DFT results

Compound & Space group & lab value & Method & Average volume per atom [Å^3/atom] \\
\hline
CuZnO$_2$ & P3m1 & - & DFT-PBEsol & 11.5 \\
InBPSb & P3m1 & - & DFT-PBEsol & 21.5 \\
niobium disulfide & P$\bar{3}$m1 & - & PBE+D3(BJ) & 18.2 \\
Zr$_2$CSi & Pmc2$_1$ & - & PET-OMat-S (machine-learned potential) & 14.8 \\
SrRbCl3 & P4/mbm & - & PET-MAD-S 1.6 (machine-learned potential) & 34.1 \\
Hf$_2$Ni$_2$SiGe & P$\bar{4}$m2 & - & DFT-PBEsol & 16.0 \\
AgSe$_3$ & Im$\bar{3}$m & - & PET-OMAD-S (machine-learned potential) & 20.4 \\
Rh & Fm-3m & volume = 13.75 Å³/atom (diffraction) & BLYP & 14.9 \\
Y2ScGaN4 & C2/m & - & DFT-PBEsol & 12.5 \\
Ca$_2$FeO$_3$Cl & P4/nmm & volume = 14.44 Å³/atom (diffraction) & PBE+D3(BJ) & 14.1 \\
Zr2GeSi3N8 & C2/m & - & MACE-MPA-0 (machine-learned potential) & 10.7 \\
MgCuSn & F-43m & volume = 20.09 Å³/atom (diffraction) & PET-OMAD-S (machine-learned potential) & 19.4 \\